Simulation summary

Zr4S2Se5Te (space group P3m1) by rVV10 -> compression modulus 35 GPa
InGa2Al2P5 (space group Imm2) by GFN1-xTB (tight binding) -> compression modulus 71 GPa
GaIn4As3P2 (space group R3m) by GFN1-xTB (tight binding) -> lowest zone-center optical phonon frequency (negative if imaginary) 15.91 cm^-1
NaLiSO4 (space group I-4) by HSE -> mean atomic volume 13.7 Å³/atom; vs expt.: NaLiSO4 (P31c): volume 11.83 Å³/atom (296 K, diffraction)
BeZnTe2 (space group P-4m2), uniaxial strain ∥ [110]: -0.8% by GGA-PBEsol (remark: without LO-TO splitting) -> highest-frequency Γ mode without LO–TO splitting 474 cm^-1
MoInO4 (space group I41md) by r²SCAN -> net magnetization 0.17 Bohr magnetons per atom
In2Al4P3As3 (space group P3m1) by LDA -> theoretical minimum direct band gap 1.456 eV
AgBaOH (space group P4/nmm) by LDA (remark: doubtful: it includes the strain energy of another functional's geometry) -> enthalpy of formation -1.30 eV/atom
chalcopyrite BeGeAs2 by PET-OMAD-S (machine-learned potential) -> G_VRH 46.85 GPa, VRH-averaged elastic modulus E 114.8 GPa, single-crystal elastic constant C11 112.5 GPa, single-crystal elastic constant C12 47.44 GPa, single-crystal elastic constant C13 47.76 GPa, single-crystal elastic constant C33 114.8 GPa
FeAuF6 (space group R-3), -0.8% (10-10) biaxial strain by GGA-PBEsol -> lowest zone-center optical phonon frequency (negative if imaginary) 74.15 cm^-1
CaMg2Se3 (space group Immm) by SG4 (remark: without LO-TO splitting) -> highest-frequency Γ mode without LO–TO splitting 250 cm^-1
Mg2GeSiSb4 (space group I-4) by r²SCAN+D3(BJ)-ATM (remark: doubtful) -> static εr 13.3
LiAgB2S4 (space group I-4) by PET-OMat-S+D3(BJ) (machine-learned potential) -> enthalpy of formation -0.64 eV/atom
FePtNi (space group I4mm) by LDA -> net magnetization 1.17 Bohr magnetons per atom
α-Bi2SeO5 (space group Aem2), uniaxial strain ∥ [001]: +0.8% by r²SCAN+D3(BJ) -> cell parameter a 11.33 angstrom, lattice parameter b 16.23 angstrom, lattice parameter c 5.524 angstrom, calculated density 7.544 g/cm3, average nearest-neighbor distance ⟨dNN⟩ 1.928 angstrom, min. Bi–1NN distance 2.059 angstrom; vs expt.: Bi2SeO5 (Aem2): a = 11.425, b = 16.244, c = 5.487 Å (293 K, diffraction, on the paper's own axes)
chalcopyrite-type ZnGeP2, -0.5% (001) biaxial strain by r²SCAN -> cell parameter a 5.420 angstrom, lattice parameter c 10.78 angstrom, calculated density 4.196 g/cm3, average nearest-neighbor distance ⟨dNN⟩ 2.336 angstrom, min. Zn–1NN distance 2.354 angstrom, longest Zn–X distance (X = first-shell neighbor) 2.354 angstrom; vs expt.: unstrained ZnGeP2 (chalcopyrite, I-42d): a = 5.46 Å (X-ray diffraction), density 4.17 g/cm³